DFT results

With GGA-PBEsol, we obtain for a (100) surface slab of MnO2 (approx. thickness 9 Å, Se instead of the outermost O) a computed Eg of 0.0 eV. With r²SCAN+D4, we obtain for Al2MgSiO6 (space group P-3m1, #164) a computed largest spacing between adjacent energy levels near the Fermi level of 2.041 eV and a computed occupied-unoccupied gap of 2.041 eV. Calculations on a 2D form of BP (space group P63/mmc, #194) (1 layer thick) with DFT-LDA yield a computed smallest direct gap of 0.808 eV. Experiment gives BP (F-43m) a smallest direct gap of 4.25 eV (film, photo- and electroreflectance). With r²SCAN, we obtain for Cs3VCr2F12 (space group Amm2) a net spin moment of 0.4 μB per atom. With r²SCAN, we obtain for a 2D form of α-GeSe (space group Pnma, #62) (3-layer) a conduction band minimum below the vacuum level of 3.6 eV. Experiment gives GeSe (Pnma) an electron affinity of 4.27 eV (ionisation energy less the band gap). Calculations on rutile MgF2(001) surface (thickness t = 6.2 Å) with GGA-PBE yield a γ_surf of 0.9 J/m^2. Calculations on NbNO(100) surface (space group I41md, #109) (thickness t = 7.8 Å) with GGA-PBE (remark: doubtful: it includes the strain energy of another functional's geometry) yield a γ_surf of 0.7 J/m^2. With GGA-PBEsol, we obtain for Bi substituting for Hf in ZrHfO4 (space group I-4m2) (1 in 5) a cell spin magnetic moment of 1 μ_B and a largest local magnetic moment (spin contribution) of 0.174 μ_B. Calculations on V12SnGeSi2 (space group Fm-3) with GGA-PBEsol yield an alloy formation enthalpy from the Pm-3 parent compounds V6GeSi and V6SnSi of -4.533 meV atom⁻¹. Calculations on LaOI (space group P4/nmm, #129) with PBE+D3(BJ) yield a computed largest spacing between adjacent energy levels near the Fermi level of 3.196 eV and a computed occupied-unoccupied gap of 3.196 eV. Measurements on it find a band gap of 4.82 eV (powder, diffuse reflectance). With HSE, we obtain for TiO2(010) surface (space group Pnma, #62) (thickness t = 5.6 Å) a conduction band minimum below the vacuum level of 3.8 eV. Measurements on TiO2 (phase not stated) find an electron affinity of 4.1 eV (from conduction band minimum versus vacuum). With GGA-PBEsol, we obtain for ordered Ba1.5Sr0.5S3 (space group Imm2, #44) a computed Eg of 1.3 eV. Calculations on ordered LiTa0.5Nb0.5O3 (space group R3, #146) with WC yield an atomic volume of 11 Å³ per atom. Calculations on O substituting for N (site 2 of 4) in Mg2GeSiN4 (space group Pc) (1 in 16) with GGA-PBE yield a lattice parameter a of 5.146 Å, a cell length b of 6.604 Å, a c lattice constant of 5.469 Å, a mean distance between the dopant and its 4 nearest neighbours of 2.042 Å and a change in cell volume per atom of 1.357 %. With PBE+D3, we obtain for In2Te5 (space group Cmc21, #36) (remark: doubtful: it includes the strain energy of another functional's geometry) a formation enthalpy of -0.2 eV/atom. Measurements on In2Te5 (phase not stated) find a formation enthalpy of -191.7 kJ/mol. Calculations on wurtzite CdTe(11-20) surface (space group P63mc, #186) (thickness t = 9.2 Å) with SCAN yield a conduction band minimum below the vacuum level of 3.7 eV. In the lab, CdTe (F-43m) shows an electron affinity of 4.5 eV (300 K). With GGA-PBEsol, we obtain for a neutral Cu interstitial in Cu (space group Fm-3m) (27-atom cell, from the pure elements) (remark: doubtful) a formation energy of 4.9 eV. With PBE0@PBE, we obtain for a (110) surface slab of AlAs (approx. thickness 12 Å, Sb instead of the outermost As) a computed Eg of 1.7 eV. Calculations on a Sb atom occupying a Bi lattice site in PdBi (space group P63/mmc, #194) (with 12.5% antimony) with r²SCAN yield a density of states within about 0.4 eV of the Fermi energy of 0.456 states/eV per atom. With GGA-PBE, we obtain for a neutral Ge vacancy (site 6 of 6) in SnSiGe2 (space group P3m1) (36-atom cell) a computed occupied-unoccupied gap of 0.000 eV. With GGA-PBEsol, we obtain for zinc-blende InP(110) surface (space group F-43m, #216) (thickness t = 8.3 Å) a mean distance to the closest neighbouring atom of 2.521 Å, a film thickness (nucleus to nucleus) of 6.729 Å and a shortest interatomic distance of 2.510 Å. With RPBE, we obtain for Heusler SnCo2V a density of states within about 0.2 eV of the Fermi energy of 0.894 states/eV per atom, an average Fermi velocity of 1.681 10⁵ m/s, a DOS spin polarization near EF of 94.98 % and a largest local magnetic moment (spin contribution) of 1.056 μ_B. Calculations on a Zn atom occupying a Cu lattice site (6-fold site) in cubic Cu5Lu (1/20 substitution) with r²SCAN yield a density of states within about 0.4 eV of the Fermi energy of 0.455 states/eV per atom. With GGA-PBEsol, we obtain for a (100)-oriented surface of stishovite (SiO2) (space group P42/mnm, #136) (thickness t = 6.4 Å) a γ_surf of 1.6 J/m^2. In experiments on SiO2 (amorphous), the mean surface energy is 0.259 J/m² (296 K, surface enthalpy, dried precipitated silica gel, heat of solution calorimetry). Calculations on Cd3Pb9SeS5Te6 (space group Cm, #8) with r²SCAN yield a mean nearest-neighbour (NN) distance of selenium for a coordination number of 6 of 3.074 Å and a mean nearest-neighbour (NN) distance of sulfur for a coordination number of 6 of 3.012 Å. With rev-vdW-DF2, we obtain for an In atom occupying a Nb lattice site in MoNbS2Se2 (space group P-6m2, #187) (1/4 substitution) a density of states within about 0.4 eV of the Fermi energy of 0.336 states/eV per atom. With SevenNet-l3i5 (machine-learned potential), we obtain for ordered Mg0.5Zn0.5O (space group R-3m, #166) an atomic volume of 10 Å³ per atom. Calculations on ordered Ga0.8Al0.2As (space group R3m, #160) with optB88-vdW (remark: doubtful: the gap is so narrow that the bands may be inverted) yield a CBM effective mass of 0.02 m₀. Calculations on PtCoAl (space group I4mm) with GGA-PBEsol yield a lattice parameter a of 2.751 Å, a c lattice constant of 10.10 Å, a ρ of 12.20 g/cm^3, a mean distance to the closest neighbouring atom of 2.508 Å and a shortest interatomic distance of 2.452 Å. Calculations on ordered Ta0.5Nb0.5As0.5P0.5(010) surface (space group Imm2, #44) (thickness t = 3.4 Å) with PET-OMat-S (machine-learned potential) yield a γ_surf of 1.8 J/m^2. With r²SCAN, we obtain for a Cu atom occupying a Ni lattice site (4-fold site) in Ni3S4 (space group I41/amd, #141) (1/12 substitution) a density of states within about 0.4 eV of the Fermi energy of 0.584 states/eV per atom. Calculations on the (010) surface of Co4HfZrSi4 (space group C2/m) (3.7 Å film) with PW91 yield a density of states within about 0.2 eV of the Fermi energy of 0.864 states/eV per atom.